DFT results

| crystal | space group | case | functional | remark | result | experimental value |
|---|---|---|---|---|---|---|
| Fe₄Ni₁₅Sn intermetallic | P4/mmm, no. 123 | - | r²SCAN | - | cell volume per atom 11.2 Å³/atom | - |
| hafnium tin oxide HfSnO₄ | P2/c, no. 13 | - | r2SCAN+rVV10 | - | cell volume per atom 12.0 Å³/atom | - |
| ZnSc4N3 | P63/mmc | - | r²SCAN | - | site magnetic moment (max.) 0.04 Bohr magnetons; magnetisation μ0M 0.03 T; absolute spin polarisation at the Fermi level 42 % | - |
| rhombohedral LaAlO3 | R-3c | - | HSE | - | calculated minimum vertical gap between the valence and conduction bands 5.52 eV; calculated energy gap including spin-orbit interaction 5.48 eV; calculated density 6.55 g/cm3; energy relative to competing phases -44 meV per atom | band gap = 5.6 eV (perovskite), band gap = 5.6 eV (single crystal, optical measurement), density = 6.532 g/cm³ (perovskite, from unit-cell volume) |
| ordered Cd₀.₂₅Zn₀.₇₅Se | P4̄3m, no. 215 | Fe interstitial defect | the study of a defect (r2SCAN, against HSE06's band edges) | - | defect formation energy at mid-gap under the most favorable growth conditions 2.02 eV; interstitial formation energy at mid-gap (elemental reference) 2.02 eV | - |
| MoN (molybdenum mononitride) | P6₃/mmc, no. 194 | (101̄0)-oriented surface | r²SCAN | - | E_surf 2.22 J m⁻² | - |
| calcium cadmium telluride Ca₂CdTe₃ | Pnma, no. 62 | - | r²SCAN | - | net spin moment 0.00 μB per atom | - |
| P₄O₆ (phosphorus(III) oxide) | I4̄3m, no. 217 | - | r2SCAN+rVV10 | - | position of the hole polaron level relative to the valence band edge 1.83 eV; hole self-trapping energy 0.776 eV | - |
| Al₁₆PbSr₇Si₁₆O₆₄ | P3̄, no. 147 | - | r²SCAN | - | net spin moment 0.00 μB per atom | - |
| Ta4NiB | P4/nbm | - | r²SCAN | - | calculated density 15.08 g/cm3; energy relative to competing phases 87 meV per atom; cohesive energy 7.46 eV per atom; density of states at the Fermi level 0.58 per eV per atom | - |
| MgGe₂O₅ | P1̄, no. 2 | - | r2SCAN+rVV10 | - | cell volume per atom 10.0 Å³/atom | - |
| zinc beryllium oxide ZnBeO₂ | Pna2₁, no. 33 | - | an optimally tuned hybrid (PBE-based, with a spin-orbit correction) | - | calculated lowest direct band gap minus fundamental band gap from the optimally tuned hybrid 0.00 eV | - |
| Sc₃Mg₂Tc intermetallic | Cmmm, no. 65 | (001)-oriented surface | r2SCAN+rVV10 | - | E_surf 1.04 J m⁻² | - |
| cesium erbium cadmium telluride CsErCdTe₃ | Cmcm, no. 63 | - | r²SCAN | - | clamped-ion permittivity ε∞ computed with the r2SCAN functional 6.37 | - |
| CeNiGe | P63/mmc | - | r²SCAN | - | net spin moment 0.00 μB per atom | - |
| Hf4BN3 | C2/m | - | r²SCAN | - | net spin moment 0.00 μB per atom | - |
| strontium copper oxide Sr₂CuO₄ | I4/mmm, no. 139 | - | r2SCAN+rVV10 | - | net spin moment 0.00 μB per atom | - |
| Tl₂SiS₃ | P1̄, no. 2 | - | HSE | - | calculated energy gap 2.64 eV | band gap = 2.6 eV |
| SnCu₂SeS₂ | Imm2, no. 44 | - | r2SCAN+rVV10 | - | bulk modulus 74 GPa | - |
| PdGe64 | R-3m | interstitial H | the study of a defect (r2SCAN, against HSE06's band edges) | - | defect formation energy at mid-gap under the most favorable growth conditions 1.74 eV | - |
| PrAgAl | Pnma | - | r²SCAN | 4f moments left out | net spin moment 0.00 μB per atom | - |
| Y3Rh2Cd3 | P-62m | - | r²SCAN | - | calculated density 7.48 g/cm3; energy relative to competing phases 2 meV per atom; cohesive energy 3.92 eV per atom; density of states at the Fermi level 0.82 per eV per atom | - |
| copper mercury indium selenide CuHg₂InSe₄ | I4̄2m, no. 121 | - | r²SCAN | - | bulk modulus 55 GPa | - |
| Zr₂CuAl₅ intermetallic | Pbam, no. 55 | - | r²SCAN | - | G-modulus 88 GPa; modulus of elasticity 210 GPa | - |